Formula  Symmetry  System  Functional  Result  expt.
hexagonal lithium peroxide  P6₃/mmc  initially P63/mmc  GGA-PBEsol  calculated smallest direct gap 2.146 eV  optical gap = 3.0 eV (powder, 295 K, UV/Vis diffuse reflectance)
Cs₃InF₆  I4/mmm  -  HSE06  calculated smallest direct gap 7.305 eV; median optical excitation energy 15.27 eV  -
kesterite Cu2ZnSnSe4  I-4  -3% uniaxial strain along [100], other dimensions held  HSE06  calculated smallest direct gap 0.824 eV  unstrained Cu2ZnSnSe4 (kesterite, I-4): band gap = 1.05 eV (direct, at zone centre, diffuse reflectance and transmission)
rhombohedral arsenic telluride  -  biaxial ε_∥ = +1.5%, (0001) plane  HSE06+D3  calculated smallest direct gap 0.305 eV; energy relative to the unstrained structure 3.547 meV/atom; average in-plane stress (σ_xx + σ_yy)/2 (tensile > 0) 1.369 GPa  unstrained As2Te3 (C2/m): band gap = 1.0 eV (298 K)